First-principles data

Li4TaCo3O8 [R-3m, rhombohedral] by MACE-MPA-0 (machine-learned potential) → lowest zone-center optical phonon frequency (negative if imaginary) 96.83 1/cm
TaW7 [Cmmm, orthorhombic] by GFN1-xTB (tight binding) (remark: without LO-TO splitting) → top zone-centre optical mode 258 1/cm
Ga2TeSe [P-6m2], at 2 GPa by HSE06@PBE → calculated direct band gap 0.741 eV [experimental value: GaTe0.5Se0.5 (alloy, monoclinic, C2/m): band gap = 1.8 eV (nanostructure, photoluminescence)]
Hf5ZrCN5 [Cm, monoclinic], -2.4% strain applied along the [001] axis by GGA-PBE → DOS within ~0.4 eV of E_F 0.281 states/eV per atom
rutile NbO2 [P42/mnm] by r²SCAN → DOS within ~0.2 eV of E_F 0.475 states/eV per atom
aluminium tantalate [P-4m2, tetragonal] by HSEsol → calculated bandgap 4.5 eV
Pb2HgSe2Te [Immm] by r²SCAN → ΔH_f -0.4 eV per atom
cubic double perovskite Ba2CaMoO6 by HSE06@PBE → calculated bandgap 3.9 eV
cadmium metastannate [C2/m, monoclinic] by GGA-PBE → calculated direct band gap 0.442 eV [experimental value: CdSnO3 (Pnma): band gap = 3.0 eV (powder)]
PdPt3 [R-3m, rhombohedral] by EAM (force field) → lowest zone-center optical phonon frequency (negative if imaginary) 52.52 1/cm
CoPt [Pm-3m, cubic] by GGA-PBE (remark: without LO-TO splitting) → top zone-centre optical mode 195 1/cm
ordered Zr0.5Ti0.5O2 [P-4m2, tetragonal] by GGA-PBE → cell length a 3.514 Å, lattice parameter c 5.280 Å, density ρ 5.174 g cm⁻³, mean distance to the closest neighbouring atom 1.989 Å [experimental value: Zr0.5Ti0.5O2 (orthorhombic, Pbcn): density = 5.15 g/cm³ (theoretical density from unit cell)]
thallium lead iodide [Cmcm, orthorhombic] by GGA-PBEsol → directionally averaged hole effective mass (harmonic mean) 0.814 m₀
rock-salt yttrium monosulfide [Fm-3m, cubic] by GGA-PBE → incompressibility 95 GPa [experimental value: bulk modulus = 93 GPa (powder, high-pressure energy-dispersive XRD)]
MgZn7O8 [R3m], -1% biaxial strain in the (10-10) plane by PET-OMAD-S (machine-learned potential) → average volume per atom 12 Å³ per atom
ordered Sn0.75Ge0.25O2 [Cmmm, orthorhombic] by MACE-MPA-0+D3(BJ) (machine-learned potential) → lowest zone-center optical phonon frequency (negative if imaginary) 107.2 1/cm
zinc-blende CdS [F-43m] by HSE → calculated direct band gap 1.889 eV [experimental value: band gap = 2.4 eV (zincblende, 300 K, direct)]
RuCoGa2 [Fm-3m, cubic] by MS2 (remark: doubtful) → DOS within ~0.2 eV of E_F 0.287 states/eV per atom
Pb3S2Se [P31m, trigonal] by GGA-PBE (remark: doubtful: it includes the strain energy of another functional's geometry) → ΔH_f -0.5 eV per atom
YInN2 [P-3m1, trigonal], at 6 GPa by GGA-PBEsol → directionally averaged hole effective mass (harmonic mean) 0.422 m₀
ordered Si0.5Sn0.5 [P63mc, hexagonal] by GGA-PBEsol → ΔE relative to P3m1 -6.93 meV/atom
Mo2S3Se [P3m1], +3.6% uniaxial strain along [1-100] by PBE+D3(BJ) → electron effective mass 0.62 m₀
GeGa4Te7 [P-3m1] by DFT-LDA (remark: without LO-TO splitting) → top zone-centre optical mode 178 1/cm
gallium(III) nitride, sheet by HSE → calculated direct band gap 3.702 eV
KAgAl2F8 [Cmmm, orthorhombic] by HSE06@PBE → calculated bandgap 5.4 eV
MnFe6Ga6 [Immm] by GGA-PBE → average volume per atom 14 Å³ per atom
Mg5ZnO6 [P31m, trigonal], +3% (10-10) biaxial strain by GGA-PBEsol (remark: doubtful) → directionally averaged hole effective mass (harmonic mean) 1.267 m₀
Zn2Al2O5 [P63/mmc] by GGA-PBEsol → calculated direct band gap 2.073 eV
InAl3O6 [R3], +1.5% biaxial strain in the (10-10) plane, other dimensions held by GGA-PBE → ΔE vs. the undeformed cell 5.662 meV/atom, average in-plane stress (tensile positive) 6.469 GPa
HgAl5 [P2/m] by PBE+D3 → average volume per atom 17 Å³ per atom
Cd2SeTe [P-6m2], at 1.5 GPa by PET-MAD-S 1.6 (machine-learned potential) → average volume per atom 25 Å³ per atom
magnesium tin nitride [P3m1, trigonal], -3% (0001) biaxial strain by MACE-MPA-0+D3(BJ) (machine-learned potential) → average volume per atom 14 Å³ per atom